compound  symmetry  case  theory  result  expt.
tetragonal HgZn4S3Se2  I-4m2, no. 119  -  Stillinger-Weber (force field)  lowest ω_opt(Γ) (< 0 if imaginary) 49.67 cm-1  -
ilmenite-type ZnTiO3  R-3, no. 148  +2% equibiaxial strain in (0001)  DFT (r2SCAN)  energy difference ΔE with respect to the unstrained lattice 10.49 meV/atom; mean biaxial stress (tension positive) 8.216 GPa  -
triclinic In4Hf2SnO12  P1, no. 1  -  hybrid DFT (HSE06)  calculated VBM–CBM gap 3.74 eV  -
hexagonal YIr3Si2  P6/mmm, no. 191  -  hybrid DFT (HSE06)  formation enthalpy -1.11 eV atom⁻¹  -
rhombohedral La2PbHfO6  R3, no. 146  using the La2PbTiO6 cell parameters  r²SCANh  absorption edge at α = 10 μm⁻¹ 4.392 eV; R at 589 nm 13.81 %; real refractive index (589 nm) 2.183; Im(ñ) at 589 nm 0.000; real refractive index (193 nm) 2.813; Im(ñ) at 193 nm 0.696  -
rhombohedral Mo2Co3  R-3m, no. 166  -  PET-OMat-S (machine-learned potential)  formation enthalpy 0.22 eV atom⁻¹  -
tetragonal HfZrO4  I4_1/a, no. 88  -  HSE06@PBE  calculated VBM–CBM gap 6.28 eV  -
orthorhombic NbRhCu2Ni2  Imm2, no. 44  -  DFT (PBEsol)  lowest ω_opt(Γ) (< 0 if imaginary) 98.29 cm-1  -
triclinic C16H8N2  P-1, no. 2  -  r²SCAN+D4  calculated lowest direct band-gap energy E_dir 1.726 eV  -
orthorhombic TaMoN2  Pmm2, no. 25  Pmm2 ordered phase, 33% dissimilar pairs  HISS  near-Fermi-level density of states (DOS, window half-width ≈ 0.4 eV) 0.335 states/eV per atom  -
monoclinic Na2CuF4  P2_1/c, no. 14  +1.2% equibiaxial strain in (010)  hybrid DFT (HSE06)  calculated VBM–CBM gap 4.88 eV  -
rhombohedral Pt2Ga5  R-3m, no. 166  -  PET-OMAD-S (machine-learned potential)  cell volume per atom 17.7 A^3/atom  -
2H-WTe2  P63/mmc  +0.75% uniaxial strain along [11-20]  rev-vdW-DF2  median optical transition energy 3.266 eV; energy difference ΔE with respect to the unstrained lattice 0.538 meV/atom; uniaxial tensile stress (negative in compression) 0.919 GPa  -
trirutile MgBi2O6  -  +3% strain along [110], no Poisson relaxation  DFT (r2SCAN)  energy difference ΔE with respect to the unstrained lattice 9.078 meV/atom; uniaxial tensile stress (negative in compression) 7.843 GPa  -
trigonal TaW4MoAs6  P3m1, no. 156  uniaxially strained by +0.8% along [0001]  SevenNet-0 (machine-learned potential)  cell volume per atom 18.0 A^3/atom  -
tetragonal Ag2AuAl  P4/mmm, no. 123  -  AM05  elastic stiffness coefficient c13 124.5 GPa; elastic stiffness coefficient c33 128.2 GPa; Poisson's ratio (Voigt–Reuss–Hill average) 0.402; polycrystalline longitudinal elastic wave velocity vl 3.827 km/s; shear sound speed (polycrystalline) 1.551 km/s; elastic Debye temperature θD 205.7 K  -
LiOH  R3m  -  BLYP  bulk modulus K 44 GPa  LiOH (P4/nmm): bulk modulus 11.4 GPa (neutron powder diffraction)
FePt4Pd3  I4/mmm  -  DFT (PBEsol)  cell volume per atom 14.5 A^3/atom  -
MnPtNiGa  F-43m  -  DFT-LDA  near-Fermi-level density of states (DOS, window half-width ≈ 0.2 eV) 0.631 states/eV per atom; mean carrier speed at the Fermi energy 4.552 10⁵ m/s; electron spin polarization in an energy window around EF -27.91 %; largest local magnetic moment (spin contribution) 3.307 μB  -
monoclinic Sn4N5  C2/m, no. 12  -  DFT (PBEsol)  cell length a 10.93 Å; cell parameter along the b axis 3.257 Å; unit-cell edge length c 8.250 Å; mass density 7.356 g/cm^3; mean nearest-neighbor separation 2.187 Å; β (conventional cell) 123.1 deg  -
cubic ZrIrCuIn  F-43m, no. 216  -  vdW-DF-C09  near-Fermi-level density of states (DOS, window half-width ≈ 0.2 eV) 0.695 states/eV per atom; mean carrier speed at the Fermi energy 3.735 10⁵ m/s; GH 45.21 GPa; Young's modulus E in the Hill approximation 124.8 GPa; elastic stiffness coefficient c11 199.3 GPa; elastic stiffness coefficient c12 160.3 GPa  -
BaPbO2  P4/mmm  on the lattice of BaCaO2  DFT (r2SCAN)  elastic stiffness coefficient c33 223.6 GPa; elastic stiffness coefficient c44 32.16 GPa; Poisson's ratio (Voigt–Reuss–Hill average) 0.335; polycrystalline longitudinal elastic wave velocity vl 4.549 km/s; shear sound speed (polycrystalline) 2.266 km/s; elastic Debye temperature θD 288.6 K  -
cubic Cr7Ge  Pm-3, no. 200  -  DFT (PBEsol)  cell volume per atom 11.5 A^3/atom  -
monoclinic Hf2Pd3Au4  C2/m, no. 12  -  DFT (PBEsol)  lowest ω_opt(Γ) (< 0 if imaginary) 64.92 cm-1  -